| Crystal | Symmetry | experimental value | Method | Remark | ω_max(Γ) [cm⁻¹] |
|---|---|---|---|---|---|
| CuCAsS | R3m | - | PBEsol | without LO-TO splitting | 1294 |
| BaRhO6I | P312, no. 149 | - | MACE-MPA-0 (machine-learned potential) | without LO-TO splitting | 582 |
| TaRu4Au | F-43m, no. 216 | - | PBEsol | without LO-TO splitting | 353 |
| Li3PO4 | I-42m, no. 121 | Li3PO4 (Pnma): highest zone-centre phonon = 1153 cm⁻¹ (powder, infrared absorption) | PBEsol | without LO-TO splitting | 983 |
| AgAlZrSe4 | I-4 | - | PET-OMAD-S (machine-learned potential) | without LO-TO splitting | 344 |
| TaW5Nb | Fmm2 | - | MACE-MPA-0 (machine-learned potential) | without LO-TO splitting | 221 |
| CaLiBi | P4/nmm, no. 129 | - | PBEsol | without LO-TO splitting | 356 |
| LaIr2Zn2 | I4/mmm, no. 139 | - | N12 | without LO-TO splitting | 200 |
| Pb3Nb2O8 | R-3m, no. 166 | - | MACE-MPA-0 (machine-learned potential) | without LO-TO splitting | 816 |
| SrCu3Si4O12 | Im-3 | - | MACE-MPA-0 (machine-learned potential) | without LO-TO splitting | 682 |
| MgPbSeTe | Pmm2, no. 25 | - | PET-MAD-S 1.6 (machine-learned potential) | without LO-TO splitting | 262 |
| Cd7HgS7Se | R3m, no. 160 | - | Stillinger-Weber (force field) | without LO-TO splitting | 380 |
| C12H11Cl3CoN6 | P-1, no. 2 | - | rVV10 | without LO-TO splitting | 3311 |
| TaTiIr6 | P-6m2, no. 187 | - | MACE-MPA-0 (machine-learned potential) | without LO-TO splitting | 193 |
| CaAs2O4 | I4/mmm | - | SevenNet-0 (machine-learned potential) | without LO-TO splitting | 834 |
| TaIr2 | Cmmm | - | PET-OMat-S (machine-learned potential) | without LO-TO splitting | 196 |